DFT results

hcp Tc (space group P6_3/mmc) was studied in B3LYP, where its average volume per atom equals 14 Å³/atom. When it is measured, the volume is 14.30 Å³/atom (diffraction).